formula, space group, measured, functional, remark, result
Zn8FeGa3O9N3, P1, -, r2SCAN meta-GGA, the magnetic order is undecided, largest atomic moment 3.40 μB
CoNi4Sb4Te, Cmcm, -, r2SCAN meta-GGA, -, bulk modulus 111 GPa
cesium actinium sulfide CsAcS2, P6_3/mmc, -, r2SCAN meta-GGA, -, net moment 0.00 μB/atom
potassium barium iridium oxide K2BaIrO4, I-4m2, -, r2SCAN meta-GGA, -, density 5.53 g/cm³; energy above competing phases -34 meV/atom
dysprosium protactinium oxide DyPaO4, P4/mmm, -, HSE06 hybrid DFT, 4f levels left out, calculated band gap 4.04 eV
high-pressure (VO)2P2O7, -, -, r2SCAN+U, -, bulk modulus 73 GPa
Ag6Si2O7, C2/m, "Ag6Si2O7 (monoclinic, P2/c): density 6.58 g/cm³ (single crystal)", r2SCAN meta-GGA, -, density 6.35 g/cm³; energy above competing phases 23 meV/atom; cohesive energy 4.38 eV/atom
FeSbS, P21/c, "density 6.95 g/cm³ (gudmundite, calculated from X-ray cell)", rev-vdW-DF2, -, density 7.03 g/cm³; energy above competing phases -67 meV/atom
mercury cadmium telluride HgCd2Te3, Cc, -, r2SCAN+rVV10, -, shear modulus 13 GPa; Young's modulus 37 GPa
sodium indium oxide Na5InO4, Pmmn, -, r2SCAN meta-GGA, -, density 3.21 g/cm³; cohesive energy 3.48 eV/atom
magnesium selenide MgSe, P6_3/mmc, "MgSe (zinc blende, F-43m): band gap 4.05 eV (300 K)", DD-r2SCANH with spin-orbit coupling, -, calculated band gap 3.79 eV
iron silicide Fe3Si, I4/mmm, "Fe3Si (Fm-3m): ordered moment 2.2 μB (for Fe), saturation magnetisation 1.24 T", r2SCAN meta-GGA, -, largest atomic moment 2.61 μB; magnetisation 1.86 T; size of the spin polarisation at Fermi level 25 %; lead of parallel spins over the best other order 122 meV per magnetic atom